Simulation summary

Crystal	Symmetry	Case	measured	Theory	Remark	Result
B27-TiB (001)	-	thickness t = 9.1 Å	-	PBE	-	average nearest-neighbor distance 2.025 Å; vertical distance between the film's topmost and bottommost nuclei 8.044 Å; minimum distance between any two atoms 1.744 Å
Ge1 Pd3 Pt1 Si3	Pm, No. 6	-	-	PBE	-	excess enthalpy over a mechanical mixture of Pm Pt4GeSi3 and Pm Pd4GeSi3 -7.730 meV/atom
cobalt silver arsenide (CoAgAs4)	P21/c, No. 14	-	-	PET-OMat-S (machine-learned potential)	-	volume 18.0 Å³/atom
intermetallic TaNbRu2	P4/mmm, No. 123	-	-	PET-MAD-S 1.6 (machine-learned potential)	-	lowest optical phonon frequency at Γ (imaginary shown as negative) 90.00 cm^-1
platinum telluride (PtTe)	R-3m, No. 166	2D sheet, 1 layer thick	-	rev-vdW-DF2	-	average nearest-neighbor distance 2.616 Å; vertical height h between the lowest and highest atoms 4.079 Å; cell parameter a 3.941 Å
cubic BaCl2	Fm-3m	(111) surface, 4.2 Å film	-	PET-MAD-S 1.6 (machine-learned potential)	-	γ_surf 0.24 J/m2
intermetallic CsHg2	Fd-3m, No. 227	-	-	PBEsol	doubtful	density of states within about 0.4 eV of the Fermi energy 0.565 states/eV per atom
zinc cadmium sulfide (Zn5CdS6)	P31m, No. 157	-	-	SevenNet-0 (machine-learned potential)	-	excess enthalpy over a mechanical mixture of P63mc CdS and P63mc ZnS 6.881 meV/atom
Cd3 S1 Se2	Cm, No. 8	arsenic substituting for sulfur (site 1 of 2), sublattice concentration 1/6	-	BLYP	doubtful: the moment doesn't fit the electron count, so bands are partly filled on this k-mesh	total spin moment per cell 0.756 μB; largest local spin magnetic moment μ_spin 0.349 μB
tetragonal γ-LiAlO2 (001)	-	thickness t = 9.4 Å	-	LDA	-	E_vac − E_CBM 2.83 eV
intermetallic W2Mo (010)	Fmmm, No. 69	thickness t = 6.7 Å	-	PBE	-	density of states within about 0.2 eV of the Fermi energy 0.881 states/eV per atom
stishovite (SiO2)	P42/mnm, No. 136	antimony substituting for silicon, sublattice concentration 1/8	-	LDA	doubtful	total spin moment per cell 0.320 μB; largest local spin magnetic moment μ_spin 0.103 μB
Li3GaAl2O6	C2/m	-	-	PBEsol	-	volume 8.3 Å³/atom
Ti2N2O	Cmc21	neutral N interstitial, 30-atom cell, from the pure elements	-	r2SCAN	doubtful: it includes the strain energy of another functional's geometry	E_f 2.43 eV
Pb4 S2 Sn1 Te3 (11-20)	R-3m, No. 166	thickness t = 6.6 Å	-	BLYP	doubtful: it includes the strain energy of another functional's geometry	γ_surf 0.37 J/m2
lithium gallium sulfide (LiGaS2)	I-42d, No. 122	bromine substituting for sulfur, sublattice concentration 1/16	-	MACE-MPA-0 (machine-learned potential)	-	substitutional energy 0.15 eV
intermetallic LiLaBi2	P4/nmm, No. 129	-	-	PBEsol	-	density of states within about 0.2 eV of the Fermi energy 0.311 states/eV per atom
Ge1 Si1	P1, No. 1	magnesium substituting for silicon (site 3 of 4), sublattice concentration 1/16	-	vdW-DF-C09	doubtful: it includes the strain energy of another functional's geometry	substitutional energy 1.45 eV
Bi1 Cl1 O2 Sr1 (100)	Cmcm, No. 63	thickness t = 8.5 Å	-	r2SCAN	-	VBM depth below vacuum 5.99 eV
indium aluminum phosphide (In3AlP4)	Cm, No. 8	(010) facet, thickness t = 10.3 Å	In3AlP4 (alloy, P63mc): band gap 2.05 eV (nanostructure, 300 K, cathodoluminescence)	r2SCAN+rVV10	-	calculated VBM–CBM gap 1.40 eV
Sn (111)	Fm-3m, No. 225	thickness t = 11.2 Å	Sn (I41/amd): mean surface energy 0.673 J/m² (at melting point, in vacuum, zero creep)	WC	doubtful: it includes the strain energy of another functional's geometry	γ_surf 0.41 J/m2
Ge1 N8 Si5	R-3m, No. 166	neutral nitrogen vacancy (next to 4 Si), 28-atom supercell, referenced to the pure elements	-	r2SCAN	-	E_f 5.71 eV
magnesium vanadium oxide (MgV2O6)	C2/m, No. 12	neutral oxygen vacancy (3-fold site), simulation box of 27 atoms	-	PBEsol	-	total spin moment per cell 2 μB; largest local spin magnetic moment μ_spin 1.269 μB
Bi1 Ge1 Sb1 Te4	R3m, No. 160	selenium substituting for tellurium (next to 3 Bi), sublattice concentration 1/16	-	r2SCAN+rVV10	-	substitutional energy -0.21 eV
beta-Si3N4	P63/m	(0001) surface, 5.8 Å film	-	PBEsol	-	VBM depth below vacuum 6.23 eV
titanium manganese iron nitride (Ti2MnFe9N3)	P-3m1, No. 164	-	-	MACE-MPA-0 (machine-learned potential)	-	volume 10.7 Å³/atom
Mn2NiO3	P-3m1	neutral Mn vacancy, 48-atom cell, from the pure elements	-	PBE	-	E_f 0.33 eV
C1 Hf2 N1 (110)	P4/mmm, No. 123	thickness t = 9.1 Å	-	PBEsol	-	γ_surf 1.75 J/m2
C2 Si1 Sn1	P-4m2, No. 115	-	-	PET-OMAD-S (machine-learned potential)	-	volume 12.9 Å³/atom
cadmium tin mercury sulfide (CdSnHg2S4)	P4/mmm, No. 123	-	-	PBE	-	volume 22.5 Å³/atom
Pb3 S1 Se4 Sn2	R3m, No. 160	-	-	r2SCAN	-	volume 28.0 Å³/atom
Sr2MgReO6	Fm-3m	F substituting for O, 1 in 24	-	r2SCAN	doubtful: it includes the strain energy of another functional's geometry	substitutional energy -0.68 eV